DFT results

When MgSiN2 in No. 156 is calculated with DFT (PBE), the computed lowest direct bandgap is 1.446 eV. Measurements on MgSiN2 (Pna21) find a smallest direct gap of 6.35 eV (film, optical transmittance). When wurtzite GeC is calculated with DFT (PBEsol), the computed lowest direct bandgap is 2.902 eV. When Ga2Al4NSb5 in No. 156 is calculated with LAK, the density of states N(E) averaged over approximately EF ± 0.4 eV is 0.112 states/eV per atom. We ran AM05 on Fe2AlB2 in No. 65 (remark: doubtful: it includes the strain energy of another functional's geometry) and found that its formation energy is -0.47 eV atom⁻¹. We ran GW (G₀W₀@PBE) on Te in No. 154 and found that its computed band-gap energy is 1.21 eV. In the lab, Te (phase not stated) shows a band gap of 0.34 eV (4.2 K). We ran DFT (PBE) on Tm4MnS7 in No. 8 and found that its lattice parameter a is 12.40 Å, its cell length b is 3.752 Å, its unit cell dimension c is 11.35 Å and its interaxial angle β in the conventional cell is 104.8 degrees. We ran PET-OMat-S (machine-learned potential) on TiBiFe2O6 in R3 and found that its C44 is 23.42 GPa. When WSiC2 in No. 156 is calculated with PET-MAD-S 1.6 (machine-learned potential), the V/N is 11.4 Å3/atom.